Computed values

HSE run on Y2Te3 (Fddd), (001) surface, 12.9 Å film finished: computed band gap = 1.8 eV
LDA run on Ag₂AsOF₅ (Imm2, no. 44), Se replacing O, 1 in 4 finished: computed widest gap near the Fermi level = 0.704 eV, computed gap between filled and empty levels = 0.704 eV
MACE-MPA-0 (machine-learned potential) run on CdAl₅Co₆Si₃ (C2/m, no. 12), close pair finished: interaction energy of the pair (negative for attraction) = -0.207 eV
WC run on monoclinic BaBiO3 (C2/m), Mo substituting for Bi (site 1 of 2), 1 in 6 (remark: doubtful: it includes the strain energy of another functional's geometry) finished: substitution energy = -5.5 eV
GGA-PBEsol run on Pd13Si2 (P-1), Ge substituting for Si, 1 in 4 finished: substitution energy = 0.7 eV
HSE run on Al₂PtIrMg₄ (P-6m2, no. 187), Ag replacing Pt, 1 in 4 (remark: doubtful) finished: substitution energy = 2.5 eV
r2SCAN+rVV10+SOC run on YRh2Zn3 (P6/mmm), neutral Y vacancy, 36-atom cell, from the pure elements (remark: doubtful: it includes the strain energy of another functional's geometry) finished: formation energy = 4.3 eV
HSEsol run on Fe₄Mn(001) surface (Fmmm, no. 69), 9.9 Å film (remark: doubtful: it includes the strain energy of another functional's geometry) finished: surface energy = 1.8 J/m2
r2SCAN+SOC run on w-boron nitride (P6₃mc, no. 186), Ga replacing B, 1 in 36 finished: substitution energy = 4.6 eV
PBEsol+DMFT run on Ni₄Pt₅(001) surface (C2/m, no. 12), 15.1 Å film finished: largest lasting moment of a d shell in the paramagnet = 0.593 μB, largest instantaneous moment of a d shell = 1.070 μB, mass enhancement of the quasiparticles = 1.743
GGA-PBEsol run on V₅Se₄ (I4/m, no. 87), Rh replacing vanadium (12-fold site), 1 in 15 (remark: doubtful: it relaxed to a cell whose proportions differ from the given one's by over 8%) finished: substitution energy = 1.1 eV
HSE run on AlGa₄Au₃Y₂ (C222, no. 21), Zr replacing Y, 1 in 6 (remark: doubtful: it includes the strain energy of another functional's geometry) finished: substitution energy = 1.3 eV
HSE12s run on Au₄HfSc (C2/m, no. 12) finished: computed band gap = 0.0 eV
SG4 run on NiHf₂Ge₂ (C2/m, no. 12) finished: density of states within about 0.2 eV of the Fermi level = 0.506 states/eV per atom
MS-B86bl run on ZrRb₂Cl₄Br₂ (C2/m, no. 12) finished: computed widest gap near the Fermi level = 3.542 eV, computed gap between filled and empty levels = 3.542 eV; vs lab value: ZrRb2Cl4Br2 (alloy, Fm-3m): optical gap 3.78 eV (optical band gap)
vdW-DF-cx run on Ca2NiWO6 (P21/c), (010) surface, 8.3 Å film finished: net magnetic moment = 0.2 μB/atom
optPBE-vdW run on Ru2Co2NiRh (Pmm2) (remark: doubtful: it includes the strain energy of another functional's geometry) finished: energy of mixing from RuCoNi and RuCoRh in the Pmm2 structure = 5.606 meV/atom
r²SCAN run on MgRb₂HF₃(100) surface (Immm, no. 71), 10.1 Å film finished: computed band gap = 4.4 eV
GGA-PBEsol run on imiterite (Ag2HgS2) (P21/c), (010) surface, 11.8 Å film finished: surface energy = 0.5 J/m2
r²SCAN run on ZnSrSb₂ (P4/nmm, no. 129) (remark: doubtful) finished: density of states within about 0.4 eV of the Fermi level = 0.136 states/eV per atom
r²SCAN run on BiFe₂Ba₃O₉ (P-3m1, no. 164), neutral Ba-site vacancy (site 1 of 2), 30-atom cell finished: density of states within about 0.4 eV of the Fermi level = 0.260 states/eV per atom, spin polarisation near the Fermi level = -22.00 %, net spin moment of the cell = 13.19 μB, largest spin moment on one atom = 2.970 μB
PET-OMat-S (machine-learned potential) run on AlCoRu(001) surface (Cmcm, no. 63), 10.6 Å film finished: surface energy = 1.7 J/m2
optPBE-vdW run on InRbP(010) surface (C2/m, no. 12), 8.3 Å film finished: electron affinity = 2.3 eV
HSE12s run on RuV₂(10-11) surface (P-3m1, no. 164), 10.7 Å film finished: computed band gap = 0.0 eV